Calculated properties

Task: estimate the HSE06 hybrid DFT result for Na3Tb2TmS6 (C2/m) (remark: 4f levels left out).
Answer: calculated direct gap E_g^dir 3.59 eV

Q: What does r2SCAN meta-GGA give for Ba2Au3Ga4Si (P-4m2)?
A: The n(Ba 5p) per atom summed over filled states is 6.0, the Ba 5p-band center vs. E_F (occupied states) is -13.44 eV, the n(Au 5d) per atom summed over filled states is 9.6, the Au 5d-band center vs. E_F (occupied states) is -4.93 eV, the n(Ga 4s) per atom summed over filled states is 1.4 and the Ga 4s-band center vs. E_F (occupied states) is -6.09 eV.

Q: What does r2SCAN+rVV10 give for Ca7 Cl12 S1 (R-3, rhombohedral)?
A: The m_e* (DOS) is 2.3 m_0, the effective density of states at the conduction band edge at room temperature is 9e+19 cm^-3, the energy separation to the next conduction band is 0.23 eV, the effective mass of holes is 5.1 m_0, the hole DOS effective mass is 12 m_0 and the N_v at room temperature is 1e+21 cm^-3.

Q: What does r2SCAN meta-GGA give for Cu1 Ir1 La2 Sn4 (Amm2, orthorhombic)?
A: The free-carrier plasma energy without interband screening is 3.26 eV, the lowest of the three principal unscreened plasma energies is 2.16 eV, the lowest plasmon energy is 13.47 eV, the solar absorptance α_s (opaque) is 46 %, the daylight transmittance of a 10 nm film is 28 % and the spectral width of the indefinite-permittivity range is 0.00 eV.

Task: estimate the r2SCAN meta-GGA result for In1 Ni2 Ti2 (P4/mbm, tetragonal).
Answer: spectral width of the indefinite-permittivity range 0.14 eV and mean ε2 over 800–2500 nm (interband only, no Drude term) 34

Task: estimate the r2SCAN meta-GGA result for Ru5 Ti4 Y1 (P4/mmm, tetragonal).
Answer: bulk modulus B_0 196 GPa

Task: estimate the r2SCAN+U+rVV10 result for K2VI4Br2 (C2/m).
Answer: magnitude of C_Q(V) 5.63 MHz, frequency of the uppermost V NQR line 1.21 MHz, electric field gradient V_zz at I 36.0 ×10²¹ V/m², asymmetry parameter η of the I EFG tensor 0.04, magnitude of C_Q(I) 599 MHz and frequency of the uppermost I NQR line 180 MHz

Task: estimate the HSE06 hybrid DFT result for silicon (Si) (Ia-3, cubic).
Answer: calculated band gap 0.0 eV
In experiments on it, the band gap is 0.03 eV (far-infrared transmission).